GW (G0W0 from PBEsol) run on ScInAl2N4 (space group P3m1), -1% uniaxial strain along [0001] finished: computed smallest direct gap = 2.866 eV
DD-PBE0 run on Rb3KCu2As2 (space group Pm) finished: computed smallest direct gap = 1.817 eV
hybrid DFT (HSE06) run on tetragonal AuRbC₂ (space group #131) finished: computed smallest direct gap = 3.137 eV, elastic constant C11 = 195.5 GPa, elastic constant C12 = 1.72 GPa, elastic constant C13 = 4.31 GPa, elastic constant C33 = 14.37 GPa, elastic constant C44 = 1.58 GPa
HSE06+D3(BJ) run on HfTiS2Se2 (space group P2/m), on the lattice of HfZrS2Se2 finished: computed smallest direct gap = 1.123 eV
M06-HF run on orthorhombic GaIn₅P₄Sb₂ (space group #25), (010) in-plane biaxial strain of -0.8% finished: computed smallest direct gap = 5.067 eV
DFT-LDA run on trigonal Sn₂PbSr₃O₉ (space group #164) finished: computed smallest direct gap = 0.462 eV
HISS run on monoclinic C₂₄H₁₆ (space group #4), at a pressure of 8 GPa finished: computed smallest direct gap = 0.718 eV, hole mass (harmonic mean over directions) = 1.021 m_e [measured: C24H16 (P21): optical gap 2.21 eV (film, UV-vis absorption onset)]
rev-vdW-DF2 run on GeCN2 (space group P63/mmc) finished: computed smallest direct gap = 1.235 eV